First-principles data

We ran GGA-PBE on trigonal ReMoS3Se [P3m1, #156] and found that its net magnetic moment is 0.04 μB/atom.
We ran GW (G0W0@PBE) on diamond (carbon) (+1% biaxial strain in the (111) plane, other dimensions held) and found that its calculated band gap is 5.49 eV. Experimentally, unstrained C (diamond, Fd-3m) has a band gap of 5.5 eV (bulk).
We ran PET-OMat-S (machine-learned potential) on In [I4/mmm] and found that its volume is 27.5 Å³/atom. Experiment gives it a volume of 25.49 Å³/atom (diffraction).
We ran GGA-PBEsol on beta-Fe2PO5 [I41/amd] (+1.6% uniaxial strain along [001]) and found that its volume is 11.2 Å³/atom. Measurements on unstrained Fe2PO5 (I41/amd) find a volume of 11.13 Å³/atom (17 K, diffraction).